Computed values

| crystal | symmetry | system | method | remark | result | measured |
|---|---|---|---|---|---|---|
| tetragonal C3NbTaTi | I4mm, #107 | - | PET-OMAD-S (machine-learned potential) | - | incompressibility 276 GPa | - |
| rock salt SbSc | Fm-3m, #225 | - | MACE-MPA-0 (machine-learned potential) | - | Hill-averaged shear modulus GH 40.40 GPa; Young's modulus (Voigt–Reuss–Hill average) 100.7 GPa; C11 151.0 GPa; C12 23.43 GPa; C44 29.51 GPa; polycrystalline Poisson's ratio ν (Hill average) 0.246 | - |
| hcp Mg | - | ε_biax = +3% in the (10-10) plane | PBEsol | - | average volume per atom 23.2 Å3/atom | unstrained Mg (P63/mmc): volume 23.79 Å³/atom (diffraction) |
| trigonal AlGa2P3 | P3m1, #156 | - | PBE | - | average volume per atom 21.2 Å3/atom | - |
| cubic MoNi | Pm-3m, #221 | - | r2SCAN | - | density of states N(E) averaged over approximately EF ± 0.2 eV 1.421 states/eV per atom; Drude plasma energy ħω_p averaged over directions 6.607 eV; orientation-averaged ρλ product 5.089 10⁻¹⁶ Ω m² | - |
| tetragonal Pb2S2SeSn | I4/mmm, #139 | +1.5% biaxial strain in (001), no Poisson relaxation | SCAN | - | strain energy Es 5.049 meV/atom; mean in-plane stress (negative in compression) 2.010 GPa | - |
| wurtzite GaP | - | - | PBEsol | - | aggregate shear-wave velocity VS 3.553 km s⁻¹; Debye temperature from elastic constants 431.7 K | GaP (F-43m): transverse speed of sound 3.75 km/s; GaP (zincblende, F-43m): Debye temperature 445 K |
| rhombohedral Al4C3 | R-3m | at 8 GPa | r2SCAN | - | average volume per atom 10.9 Å3/atom | Al4C3 (R-3m) at ambient pressure: volume 11.42 Å³/atom (diffraction) |
| hexagonal B2Ti | - | +2% biaxial strain in (0001), no Poisson relaxation | PBEsol | - | intrinsic resistivity at 300 K 7.6 micro-ohm cm | unstrained B2Ti (C32 hexagonal, P6/mmm): resistivity 9 μΩ cm |
| alpha-LiAlO2 | R-3m | -3% uniaxial strain along [0001] | rigid-ion Morse (force field) | without LO-TO splitting | highest phonon wavenumber at q = 0 (without LO–TO splitting) 868 cm-1 | - |
| cubic TeZn | F-43m, #216 | at 1.5 GPa | PBEsol | - | calculated Eg^dir 1.368 eV | TeZn (F-43m) at ambient pressure: band gap 2.3 eV (bulk) |
| tetragonal ordered ZnS0.5Se0.5 | P-4m2, #115 | ε_biax = -1% in the (001) plane | Stillinger-Weber (force field) | - | strain energy Es 1.372 meV/atom; mean in-plane stress (negative in compression) -1.030 GPa | - |
| rock-salt AgBr | Fm-3m | - | PBEsol | - | average volume per atom 22.8 Å3/atom | volume 24.07 Å³/atom (diffraction) |
| tetragonal Al3AsP2 | I-4m2, #119 | - | PET-MAD-S 1.6 (machine-learned potential) | - | average volume per atom 21.3 Å3/atom | - |
| rhombohedral AlAs2B | R3m, #160 | - | PET-OMAD-S (machine-learned potential) | - | C44 45.23 GPa; polycrystalline Poisson's ratio ν (Hill average) 0.257; empirically estimated Vickers hardness 7.471 GPa; speed of sound (longitudinal, polycrystalline) 5.941 km s⁻¹; aggregate shear-wave velocity VS 3.396 km s⁻¹; Debye temperature from elastic constants 427.4 K | - |
| cubic NaPZn | F-43m, #216 | - | r2SCAN | - | calculated bandgap energy 1.06 eV | - |